Y2B2Cl in P-6m2
functional: DFT (r2SCAN)
formation enthalpy: -1.10 eV atom⁻¹

lanthanum monosulfide in Pm-3m
functional: DFT (r2SCAN)
formation enthalpy: -2.12 eV atom⁻¹
expt.: LaS (Fm-3m): formation enthalpy -455 kJ/mol (298 K, thermochemical tables)

LiMgPO4 in Pnma
functional: DFT (r2SCAN)
formation enthalpy: -2.77 eV atom⁻¹

Pd₅SnP in P4/mmm
functional: DFT (r2SCAN)
formation enthalpy: -0.55 eV atom⁻¹

BaAs4O6Te in P6/mmm
functional: r2SCAN+rVV10
formation enthalpy: -1.54 eV atom⁻¹

Na₃Sc₂O₄F in R-3m
functional: DFT (r2SCAN)
formation enthalpy: -3.08 eV atom⁻¹

Tl3TaS4 in I-43m
functional: r2SCAN+rVV10
formation enthalpy: -0.79 eV atom⁻¹

Zr₃Be₄ in Immm
functional: DFT (r2SCAN)
formation enthalpy: -0.13 eV atom⁻¹